rhombohedral dibismuth triselenide in R-3m was studied in r2SCAN+rVV10, where its bulk modulus K equals 34 GPa. In experiments on Bi2Se3 (R-3m), the bulk modulus is 53 GPa (rhombohedral tetradymite, 300 K, high-pressure powder XRD).
Within r²SCAN, Ba2 Cu3 Ge4 Zn1 in P-4m2 is found to have an unscreened intraband plasma energy of 4.78 eV, a minimum Drude plasma frequency over polarization directions of 3.12 eV, a lowest plasmon excitation energy of 12.38 eV, a plasmonic quality factor −ε1/ε2 at 633 nm of 0.32, a solar absorptance αs (opaque) of 42 % and a VLT (10 nm film) of 45 %.
Within r²SCAN, In1 Pt2 Rh1 in I-4m2 is found to have a lightness (L*) of 83, an a* of -3, a colour coordinate b* of 3 and a C* (CIELAB color) of 4.
Pt1 Ru2 W1 in P4/mmm was studied in r²SCAN, where its average atomic basin volume of tungsten from Bader analysis equals 12.9 Å3, its average atomic basin volume of ruthenium from Bader analysis equals 14.0 Å3 and its average atomic basin volume of platinum from Bader analysis equals 16.5 Å3.
PbO in Pmn21 was studied in r2SCAN+rVV10, where its rate of change of the band gap with pressure equals -66.9 meV/GPa, its calculated band-gap deformation potential dE_g/d ln V equals 1.66 eV, its calculated direct band gap deformation potential ∂Eg,dir/∂ln V equals 3.19 eV and its B equals 24.8 GPa. Experiment gives PbO (massicot, Pbcm) a bulk modulus of 23 GPa (isothermal).
Within r²SCAN, Cu1 Er2 O14 S2 Te2 in P-1 is found to have a K/G of 1.62, a speed of longitudinal sound waves of 4.45 km/s, a S-wave velocity VS of 2.59 km/s, an average elastic wave velocity vm of 2.87 km/s, a ΘD of 363 K and an amorphous limit of the lattice thermal conductivity of 0.96 W/m-K.
Cl6 K1 Li2 Y1 in R3 was studied in r2SCAN+rVV10, where its first-neighbor distance r(Li–Cl) equals 2.46 Å, its first-neighbor distance r(Y–Cl) equals 2.65 Å and its first-neighbor distance r(K–Cl) equals 2.97 Å.
Within r2SCAN+rVV10, Au1 Sb1 Se1 in Pc is found to have an electric field gradient Vzz at Sb of 27.1 ×10²¹ V/m², an EFG asymmetry parameter η at the Sb site of 0.68, a magnitude of the Sb quadrupole coupling constant of 356 MHz, a highest Sb NQR frequency of 99.4 MHz, an electric field gradient Vzz at Se of -15.5 ×10²¹ V/m² and an EFG asymmetry parameter η at the Se site of 0.62.
Sr2RhCuZn6 in Fm-3m was studied in r²SCAN, where its formation energy equals -0.2 eV/atom.
Within r²SCAN, Ba5 N5 Ta1 in Pbcm is found to have a first-neighbor distance r(Ta–N) of 1.95 Å and a first-neighbor distance r(Ba–N) of 2.55 Å.
Ba1 H7 K5 in Cmcm was studied in r²SCAN, where its average atomic basin volume of potassium from Bader analysis equals 23.9 Å3, its average atomic basin volume of barium from Bader analysis equals 30.4 Å3 and its average atomic basin volume of hydrogen from Bader analysis equals 19.8 Å3.
Within r2SCAN+rVV10, Be2 Cl6 Ga1 K1 in C2/c is found to have a barycentre of the filled part of the Cl 3p band referenced to the valence band edge Ev of -1.63 eV.
C1 Fe2 Ga2 La1 in P4/mmm was studied in r²SCAN, where its 5d-projected electron count per La site in the occupied bands equals 2.3, its mean energy of the filled lanthanum 5d states measured from the Fermi level equals -2.88 eV, its 4f-projected electron count per La site in the occupied bands equals 0.2, its mean energy of the filled lanthanum 4f states measured from the Fermi level equals -1.84 eV, its 3d-projected electron count per Fe site in the occupied bands equals 6.7 and its mean energy of the filled iron 3d states measured from the Fermi level equals -2.67 eV.
Ge2 Ho1 Rh1 in Immm was studied in r²SCAN, where its formation energy equals -0.9 eV/atom.
Within r²SCAN, Ge5 Ru3 Sm2 in Ibam is found to have a Bader partial charge averaged over Sm sites of 1.58 e, a Bader partial charge averaged over Ru sites of -0.70 e and a Bader partial charge averaged over Ge sites of -0.21 e.
Within r²SCAN, Pd1 Pt1 Rh1 in P3m1 is found to have an average atomic basin volume of rhodium from Bader analysis of 14.1 Å3, an average atomic basin volume of palladium from Bader analysis of 14.3 Å3 and an average atomic basin volume of platinum from Bader analysis of 15.8 Å3.
Within r²SCAN, Ag1 Bi1 In4 in C2/m is found to have a 4d-projected electron count per Ag site in the occupied bands of 9.8, a mean energy of the filled silver 4d states measured from the Fermi level of -5.50 eV, a 5s-projected electron count per In site in the occupied bands of 1.4, a mean energy of the filled indium 5s states measured from the Fermi level of -4.80 eV, a 5p-projected electron count per In site in the occupied bands of 1.8 and a mean energy of the filled indium 5p states measured from the Fermi level of -3.43 eV.
Cl6 Cs2 K3 Na1 in C2/m was studied in r2SCAN+rVV10, where its atomic volume equals 33 Å³/atom.
Ce3Ru2In3 in C2/m was studied in r²SCAN, where its formation energy equals -0.6 eV/atom.
TlIn2UI6 in R3 was studied in r2SCAN+U, where its first-neighbor distance r(U–I) equals 3.14 Å, its first-neighbor distance r(In–I) equals 3.46 Å and its first-neighbor distance r(Tl–I) equals 3.46 Å.
Within r2SCAN+U, Cr3 Li1 Mn2 O8 in R3m is found to have an electric field gradient Vzz at Li of -0.045 ×10²¹ V/m², an EFG asymmetry parameter η at the Li site of 0.00, a magnitude of the Li quadrupole coupling constant of 0.043 MHz, a highest Li NQR frequency of 0.022 MHz, an electric field gradient Vzz at Cr of -3.16 ×10²¹ V/m² and an EFG asymmetry parameter η at the Cr site of 0.57.
Sc5 Sn1 in Cmmm was studied in r²SCAN, where its net spin magnetic moment including spin–orbit interaction equals 2.79 μB per formula unit.
Within r2SCAN+rVV10, Cl1 Cu1 Se2 in P21/c is found to have a magnitude of the Cl quadrupole coupling constant of 13.8 MHz and a highest Cl NQR frequency of 7.79 MHz.
Within r²SCAN, Y6TeO12 in R-3 is found to have a first-neighbor distance r(Te–O) of 1.95 Å and a first-neighbor distance r(Y–O) of 2.19 Å.